First-principles data

PBE run on Ba3Ti3O8 in C2/m, +1% uniaxial strain along [100] finished: net magnetic moment μ = 0.14 μB per atom
r2SCAN run on Co4IrSi10 in C2/m, no. 12 finished: atomic volume = 13.0 Å³/atom
PBEsol run on SnPtSe4, two-dimensional structure, in-plane strain: +0.5%, biaxial finished: average nearest-neighbour interatomic distance = 2.542 Å, separation of the outermost nuclei along the surface normal = 2.984 Å, minimum first-shell distance around Pt = 2.511 Å, maximum distance from Pt to its first-shell neighbors = 2.513 Å
TPSS run on PdNiSi2 in Pmm2 finished: density of states N(E) averaged over approximately E_F ± 0.4 eV = 0.286 states/eV per atom
AM05 run on InSn in P63/mmc, no. 194 (remark: doubtful) finished: Fermi velocity averaged over the Fermi surface = 10.66 10⁵ m/s, ΔE (vs. C222 phase) = 65.34 meV atom⁻¹
GLLB-SC run on ZrPtS2Se2, two-dimensional structure, in-plane strain: -0.75%, biaxial finished: theoretical minimum vertical band gap = 1.563 eV
r2SCAN+rVV10 run on BAs in P63/mmc, no. 194, +3% biaxial strain parallel to (0001) finished: atomic volume = 19.6 Å³/atom [expt.: unstrained BAs (F-43m): volume = 13.63 Å³/atom (diffraction)]
PBE0@PBE run on Cs3RbF4 in Cmmm, no. 65, under uniaxial strain of -0.75% in the [100] direction finished: theoretical minimum vertical band gap = 8.019 eV